{"formula": "SnFrBr3", "sg": "Pm-3m", "case": "neutral point defect Fr(i), 35-site supercell", "xc": "r²SCAN", "maximum displacement of a host atom from its unrelaxed position [angstrom]": 1.059}
{"formula": "AuPt2Sc3", "sg": "P4/mmm", "xc": "TM", "near-Fermi-level density of states (DOS, window half-width ≈ 0.4 eV) [states/eV per atom]": 0.651}
{"formula": "Al3Ag2CuY3", "sg": "P-62m", "xc": "LDA", "near-Fermi-level density of states (DOS, window half-width ≈ 0.4 eV) [states/eV per atom]": 0.567}
{"formula": "TaTlCsCl6", "sg": "P3m1", "xc": "r²SCAN", "near-Fermi-level density of states (DOS, window half-width ≈ 0.4 eV) [states/eV per atom]": 0.782, "modulus of rigidity (Hill average) [GPa]": 7.06, "E_VRH [GPa]": 17.91, "VRH Poisson's ratio": 0.268, "longitudinal wave velocity of the polycrystalline aggregate [km s⁻¹]": 2.195, "v_t (polycrystal) [km s⁻¹]": 1.236}
{"formula": "(110) TlLiSe2 surface", "sg": "I-42d", "case": "film thickness 4.2 Å", "xc": "sX-LDA", "ionization potential (IP) [eV]": 6.42}
{"formula": "Sn7ZrPt8", "sg": "P-6m2", "case": "far configuration", "xc": "r²SCAN", "a-axis length [angstrom]": 8.300, "unit-cell parameter c [angstrom]": 10.94, "minimum Zr–Zr separation [angstrom]": 5.469}
{"formula": "In2MgGeO6", "sg": "R3", "xc": "HSE06", "calculated maximum bandgap in the neighbourhood of the Fermi energy [eV]": 3.759, "calculated gap between the highest occupied and lowest unoccupied levels [eV]": 3.759}
{"formula": "VSe2", "sg": "R3m", "case": "2D sheet, 1-layer slab", "xc": "LDA", "work function [eV]": 5.75, "expt.": "VSe2 (P-3m1): work function = 5 eV (film, 1 layer, 300 K, synchrotron photoemission)"}
{"formula": "(110) TaNiO4 surface", "sg": "I41md", "case": "film thickness 11.6 Å", "xc": "r²SCAN", "E_vac − E_CBM [eV]": 7.13}
{"formula": "RuAl6", "sg": "Cmcm", "case": "Ag substituting for Al (site 3 of 3), 1 in 24", "xc": "vdW-DF-C09", "remark": "doubtful: it includes the strain energy of another functional's geometry", "energy of substitution [eV]": 0.28}
{"formula": "Cu2RuTa", "sg": "I4/mmm", "xc": "PBEsol", "remark": "without LO-TO splitting", "top zone-centre optical mode [cm⁻¹]": 239}
{"formula": "(010) Y2MgTe4 surface", "sg": "C2/m", "case": "film thickness 4.3 Å", "xc": "SCAN+rVV10", "ionization potential (IP) [eV]": 6.14}
{"formula": "K2NiF4-type K2CoF4", "sg": "I4/mmm", "case": "(001) surface, 13.0 Å film", "xc": "LDA", "surface energy [J m-2]": 0.34}
{"formula": "CdZnAs8", "sg": "P-1", "xc": "MACE-MPA-0 (machine-learned potential)", "remark": "doubtful: the cell and its end members may not have kept one structure", "ΔE_mix vs. P21/c CdAs4 and P21/c ZnAs4 [meV atom⁻¹]": 2.909}
{"formula": "(110) Bi2SeO6 surface", "sg": "Ccce", "case": "film thickness 10.7 Å", "xc": "HISS+SOC", "calculated lowest direct bandgap [eV]": 4.196}
{"formula": "(010) InBi2SbTe6 surface", "sg": "Imm2", "case": "film thickness 6.3 Å", "xc": "BEEF-vdW", "work function [eV]": 4.30}
{"formula": "AlCu3", "sg": "P3m1", "case": "point defect Ga(Al) (site 1 of 2), dopant: Ga, 25%", "xc": "r²SCAN", "remark": "doubtful: the k-mesh, or the interpolation on it, may be too coarse", "near-Fermi-level density of states (DOS, window half-width ≈ 0.4 eV) [states/eV per atom]": 0.287}
{"formula": "YNiIn2", "sg": "Cmcm", "case": "Zn substituting for Ni, 1 in 8", "xc": "TM", "near-Fermi-level density of states (DOS, window half-width ≈ 0.4 eV) [states/eV per atom]": 0.421}
{"formula": "Fe2Co3Pt5", "sg": "P4/mmm", "xc": "HSE06", "net magnetization [Bohr magnetons per atom]": 1.49}
{"formula": "BaN3Cl", "sg": "P21/m", "xc": "PBEsol+D3", "remark": "doubtful: it includes the strain energy of another functional's geometry", "formation enthalpy [eV atom⁻¹]": -1.18}
{"formula": "(010) AuY6Se5 surface", "sg": "C2/m", "case": "film thickness 6.1 Å", "xc": "PBEsol", "near-Fermi-level density of states (DOS, window half-width ≈ 0.2 eV) [states/eV per atom]": 0.685}
{"formula": "VZnO3", "sg": "Pnma", "xc": "PBEsol", "average volume per atom [Å^3/atom]": 9.4}
{"formula": "β-MnO2", "sg": "P42/mnm", "case": "neutral O interstitial, 24-atom cell", "xc": "HSEsol", "total spin moment per cell [Bohr magnetons]": 0.000, "maximum spin magnetic moment on a single atom [Bohr magnetons]": 2.539}
{"formula": "(100) Bi2In3Ba2 surface", "sg": "C2/m", "case": "film thickness 11.5 Å", "xc": "HSE06", "calculated bandgap [eV]": 0.00}